Computed values

| compound | space group | case | theory | result | observed |
|---|---|---|---|---|---|
| LiMnAs | P4/nmm, no. 129 | - | r2SCAN | maximum on-site magnetic moment 3.80 μ_B; magnetization 0.00 T; lowest energy among non-FM spin configurations, referenced to FM -489.7 meV per magnetic atom | ordered moment = 3.72 μB (for Mn, at 1.6 K, by neutron diffraction, on a powder) |
| inverse spinel cobalt ferrite | Imma, no. 74 | transition: Curie | r²SCAN linear response, mean field | Curie temperature T<sub>C</sub> in the mean-field approximation (linear-response method) 1099 K | - |
| KBeH<sub>3</sub> | C2/m, no. 12 | - | HSE06 | computed minimum direct energy gap 5.46 eV; mass per unit volume 1.24 g/cm3; energy above the lowest-energy combination of other phases -18 meV/atom | - |
| NaB<sub>2</sub>F<sub>7</sub> | P2<sub>1</sub>, no. 4 | - | r2SCAN | heat of formation -3.1 eV/atom | - |
| Na<sub>3</sub>(O<sub>2</sub>)<sub>2</sub> | P-4m2, no. 115 | - | r2SCAN | heat of formation -1.0 eV/atom | - |
| VO2(M1) | P21/c | - | r²SCAN+U | mass per unit volume 4.64 g/cm3 | density = 4.65 g/cm³ (monoclinic, X-ray density) |
| barium aluminate | Imm2, no. 44 | - | r2SCAN | magnetization M 0.0 Bohr magnetons per atom | - |
| HgMnF<sub>6</sub> | R-3, no. 148 | - | r²SCAN+rVV10 | modulus of rigidity (G) 15 GPa; elastic modulus 39 GPa | - |
| double perovskite Cs<sub>2</sub>BiCuCl<sub>6</sub> | Fm-3m, no. 225 | - | r²SCAN+rVV10 | compression modulus 37 GPa | - |
| MgInSe<sub>2</sub> | I-4, no. 82 | - | r²SCAN+rVV10 | magnetization M 0.0 Bohr magnetons per atom | - |
| CsSrMn2Sb4 | P4mm | - | r2SCAN | atomic volume 32 Å³/atom | - |
| SrHgSi | C2/m, no. 12 | - | r2SCAN | mass per unit volume 6.79 g/cm3; energy above the lowest-energy combination of other phases -9 meV/atom; cohesive energy (E<sub>coh</sub>) 2.81 eV/atom; DOS at E<sub>F</sub> 0.36 per eV per atom | - |